P2Te4TiZr3 (space group No. 6), using the Zr3TiP2Se4 cell parameters
functional: HSE06+D3(BJ)
calculated bandgap: 0.0 eV

Ta3NbCN3 (space group Pm)
functional: HSE
calculated bandgap: 0.0 eV

BaPt2As (space group I-42d), at 0.5 GPa
functional: GGA-PBEsol
calculated bandgap: 0.0 eV

BaCaP2Zn (space group No. 36)
functional: Hartree-Fock
calculated bandgap: 6.5 eV

LiMgNaS2 (space group No. 156)
functional: DD-RSH-CAM
calculated bandgap: 4.8 eV

beta-Ga2O3 (space group C2/m), at 10 GPa
functional: r²SCAN
calculated bandgap: 3.3 eV
experiment: Ga2O3 (C2/m) at ambient pressure: band gap 4.8 eV

Cl4Cu2Mg (space group No. 111)
functional: MS-B86bl
calculated bandgap: 1.9 eV

MgPb3Sn2Te6 (space group C2/m), at 2 GPa
functional: HSE
calculated bandgap: 0.8 eV

Cs2AgPBr6 (space group Fm-3m)
functional: MGGAC
calculated bandgap: 1.0 eV

MgRhAgGa (space group F-43m)
functional: HSE
calculated bandgap: 0.0 eV

A-type Y2O3 (space group P-3m1), at 8 GPa
functional: HSE
calculated bandgap: 5.9 eV
experiment: Y2O3 (bixbyite, Ia-3) at ambient pressure: band gap 5.5 eV

MgZnO2 (space group Pmmn), +1% biaxial strain in the (100) plane
functional: HSE
calculated bandgap: 4.1 eV
experiment: Mg0.5Zn0.5O (alloy): band gap 4.5 eV (film, metastable solid solution)

GaN2Sc (space group No. 10)
functional: TASK
calculated bandgap: 2.2 eV

LaRhGa (space group Amm2)
functional: HSE
calculated bandgap: 0.0 eV

Br4I2IrLiRb2 (space group No. 12)
functional: HSE
calculated bandgap: 2.9 eV

Ge2Si (space group No. 156)
functional: HSE
calculated bandgap: 1.1 eV

CHfNbSb (space group No. 186)
functional: r²SCAN
calculated bandgap: 0.0 eV

Hf2Se3Te3Ti (space group No. 156)
functional: N12-SX
calculated bandgap: 0.0 eV

Mg2O3Zn (space group No. 71)
functional: HSE
calculated bandgap: 4.7 eV

AgAu2CuSc2 (space group No. 139)
functional: HSE
calculated bandgap: 0.0 eV

Cd2HfO6Sn (space group No. 146)
functional: GW (G0W0@HSE06)
calculated bandgap: 4.0 eV

CFe2Ga2Y (space group No. 123)
functional: GGA-PBEsol
calculated bandgap: 0.0 eV

S3Sb6Se2Te4 (space group No. 8), at 3 GPa
functional: DFT-LDA
calculated bandgap: 0.0 eV

AlAs2B2P (space group No. 44), +2% [010] uniaxial strain
functional: WC
calculated bandgap: 0.6 eV